Mg2LaCu2 [I4/mmm]
functional: PET-OMat-S (machine-learned potential)
stiffness matrix element C44: 22.88 GPa
polycrystalline Poisson's ratio ν (Hill average): 0.363

fluorite CaF2, (110) biaxial strain, ε = +3%
functional: r2SCAN
theoretical band-gap energy: 7.76 eV
expt.: unstrained CaF2 (Fm-3m): band gap = 12.0 eV (298 K)

CsInW2O8 [P-3m1], -2% biaxial strain in the (10-10) plane
functional: GAM
ε∞ (isotropic average): 2.795
direction-averaged n(0): 1.672

CsZn4BiAs2 [P4/mmm, no. 123], at 2 GPa
functional: PBEsol
lowest optical-branch frequency at the BZ center (negative for an imaginary mode): -35.65 cm⁻¹

Sb4S5 [P21, no. 4], at 1 GPa
functional: r2SCAN+D3(BJ)
mean atomic volume: 27.3 A^3/atom

Pd4Au [Immm, no. 71], (010) biaxial strain, ε = +1%
functional: HSEsol
mean atomic volume: 15.0 A^3/atom

AgInSeTe [Cc]
functional: r2SCAN
harmonic average of the effective mass of holes over crystal directions: 0.152 m₀
Γ-point frequency of the computational cell's topmost phonon branch: 198.7 cm⁻¹

LaY2Tl3Se6 [C2/m, no. 12]
functional: SevenNet-l3i5 (machine-learned potential)
mean atomic volume: 30.7 A^3/atom

BiSF [P3m1]
functional: SevenNet-l3i5+D3(BJ) (machine-learned potential)
remark: without LO-TO splitting
highest optical phonon frequency at Γ: 285 cm⁻¹

In3GaSe3S [Cm, no. 8], at 4 GPa
functional: r2SCAN+D3(BJ)
length of lattice vector a: 15.85 Å
unit-cell edge length b: 3.821 Å
lattice parameter c: 6.629 Å
crystallographic density Dx: 5.702 g/cm³
mean nearest-neighbour distance: 2.492 Å
shortest bond length from Ga to its first coordination sphere: 2.420 Å

Pb2GeSi9 [P3m1, no. 156]
functional: r2SCAN
density of electronic states g(E) within roughly 0.4 eV on either side of the Fermi level: 0.168 states/eV per atom

PbZnSSe [P3m1, no. 156]
functional: r2SCAN
remark: without LO-TO splitting
highest optical phonon frequency at Γ: 315 cm⁻¹

cotunnite-type ZrO2 [Pnma]
functional: r2SCAN+D3(BJ)
lowest optical-branch frequency at the BZ center (negative for an imaginary mode): 115.8 cm⁻¹
ε∞ (isotropic average): 5.759
direction-averaged n(0): 2.400
expt.: ZrO2 (phase not stated): electronic permittivity = 4.84, refractive index = 2.19

YHf2N3 [P-3m1], +1% uniaxial strain along [0001]
functional: PBEsol
lowest optical-branch frequency at the BZ center (negative for an imaginary mode): 101.8 cm⁻¹

CaMg2Sb2 [P-3m1, no. 164], at 6 GPa
functional: PET-OMAD-S (machine-learned potential)
remark: without LO-TO splitting
highest optical phonon frequency at Γ: 278 cm⁻¹

InGa4P4Sb [R3m], on the lattice of InGa4As4Sb
functional: HSE06
remark: doubtful
theoretical band-gap energy: 0.21 eV

Y2Se3 [C2/m, no. 12]
functional: PBEsol
B0: 44 GPa

KAg2Sb [Fm-3m, no. 225]
functional: PET-OMat-S (machine-learned potential)
remark: without LO-TO splitting
highest optical phonon frequency at Γ: 169 cm⁻¹

TaWCo6 [P4/mmm, no. 123]
functional: HSE06
remark: doubtful: it includes the strain energy of another functional's geometry
formation energy: 0.39 eV per atom

Sc2MnAgC [P4/mmm, no. 123]
functional: MACE-MPA-0 (machine-learned potential)
mean atomic volume: 15.8 A^3/atom

CsScGeBr6 [P312]
functional: r2SCAN+D3(BJ)
lowest optical-branch frequency at the BZ center (negative for an imaginary mode): 20.85 cm⁻¹
ε∞ (isotropic average): 3.428
direction-averaged n(0): 1.851
signed birefringence (nε − nω): -0.265

CuAl4 [R-3m, no. 166]
functional: r2SCAN
density of electronic states g(E) within roughly 0.2 eV on either side of the Fermi level: 0.348 states/eV per atom

CaO2 [C2/c, no. 15], +2% strain applied along the [010] axis
functional: r2SCAN
theoretical lowest direct bandgap: 3.741 eV

Zn7S5SeTe [R3m, no. 160]
functional: PBEsol
formation energy: -0.47 eV per atom

Ti5Ni3 [P4/mmm, no. 123]
functional: r2SCAN
lowest optical-branch frequency at the BZ center (negative for an imaginary mode): 80.38 cm⁻¹

Ruddlesden-Popper Ba2SnO4 [I4/mmm], -0.5% uniaxial strain along [001]
functional: HSE06
mean atomic volume: 16.3 A^3/atom
expt.: unstrained Ba2SnO4 (I4/mmm): volume = 16.17 Å³/atom (diffraction)

CdPbF6 [R-3, no. 148], (0001) biaxial strain, ε = +1.5%
functional: LDA
remark: without LO-TO splitting
highest optical phonon frequency at Γ: 515 cm⁻¹

ZrTa3B4 [Pmm2]
functional: r2SCAN
λep: 0.253
electronic MFP λe (T = 300 K): 12.78 nm

In5GaS8 [I-4, no. 82]
functional: HSE06
mean atomic volume: 23.4 A^3/atom

Mg2Cd2Se2TeS [P1]
functional: mBEEF
mean atomic volume: 28.3 A^3/atom

MgAgInTe3 [Cm, no. 8]
functional: HSE06
formation energy: -0.61 eV per atom

Cd3Zn4O7 [R3m, no. 160]
functional: PBEsol
Voigt–Reuss–Hill shear modulus: 24.29 GPa
Hill Young's modulus EH: 68.30 GPa
stiffness matrix element C11: 156.9 GPa
stiffness matrix element C12: 93.35 GPa
stiffness matrix element C13: 95.01 GPa
stiffness matrix element C33: 220.0 GPa